DFT results

Within HSE12, tetragonal Nb4W in #87 ((001) in-plane biaxial strain of +1.5%) is found to have a density of states within about 0.2 eV of the Fermi level of 0.862 states/eV per atom, an energy relative to the unstrained cell of 3.819 meV/atom and a mean in-plane stress, positive in tension of 1.336 GPa.
orthorhombic BiCa2Sb2 in #71 ((100) in-plane biaxial strain of -1.2%) was studied in rev-vdW-DF2, where its density of states within about 0.2 eV of the Fermi level equals 0.428 states/eV per atom, its energy relative to the unstrained cell equals 1.660 meV/atom and its mean in-plane stress, positive in tension equals -0.736 GPa.
Within r2SCAN, rock-salt NbC in Fm-3m (+2.25% uniaxial strain along [111], other dimensions held) is found to have a density of states within about 0.2 eV of the Fermi level of 0.363 states/eV per atom, a mean Fermi velocity of 8.198 10⁵ m/s, an energy relative to the unstrained cell of 9.175 meV/atom and a uniaxial stress, positive in tension of 11.78 GPa.
tetragonal AuTa in #123 (in the TaPt lattice) was studied in WC, where its density of states within about 0.2 eV of the Fermi level equals 0.703 states/eV per atom and its mean Fermi velocity equals 6.194 10⁵ m/s.
Within rev-vdW-DF2, TaVSi4 in Cm is found to have a density of states within about 0.2 eV of the Fermi level of 0.587 states/eV per atom.
Within TM, Ta3WSi2 in Fmm2 is found to have a density of states within about 0.2 eV of the Fermi level of 0.714 states/eV per atom.
Within HSEsol, tetragonal AlMoTi2 in #131 is found to have a density of states within about 0.2 eV of the Fermi level of 1.052 states/eV per atom.
Within PBEsol, tetragonal Pd2PtV in #123 ((100) in-plane biaxial strain of -0.8%) is found to have a density of states within about 0.2 eV of the Fermi level of 1.071 states/eV per atom, a mean Fermi velocity of 2.356 10⁵ m/s, a spin polarisation near the Fermi level of 84.27 %, a largest spin moment on one atom of 1.323 μB, an energy relative to the unstrained cell of 1.844 meV/atom and a mean in-plane stress, positive in tension of -2.607 GPa.
Within r²SCAN+SOC, hexagonal AlSi3Sr2 in #187 (remark: doubtful) is found to have a density of states within about 0.2 eV of the Fermi level of 0.422 states/eV per atom.
tetragonal AlMnOs in #129 ([100] axis strained by +2%, remaining dimensions unchanged) was studied in optB88-vdW, where its density of states within about 0.2 eV of the Fermi level equals 0.909 states/eV per atom.
Zr5CN4 in P-6m2 (on the lattice of Nb5CN4) was studied in PBEsol, where its density of states within about 0.2 eV of the Fermi level equals 0.550 states/eV per atom.
Within PBEsol, khatyrkite (Al2Cu) is found to have a density of states within about 0.2 eV of the Fermi level of 0.343 states/eV per atom, a shear modulus (Hill average) of 43.42 GPa, a Young's modulus (Hill average) of 115.0 GPa, an elastic constant C11 of 182.5 GPa, an elastic constant C12 of 77.29 GPa and an elastic constant C13 of 66.08 GPa. Experimentally, Al2Cu (I4/mcm) has a shear modulus of 41.4 GPa (4.2 K, ultrasonic pulse-echo) and a Young's modulus of 105 GPa (body-centred tetragonal).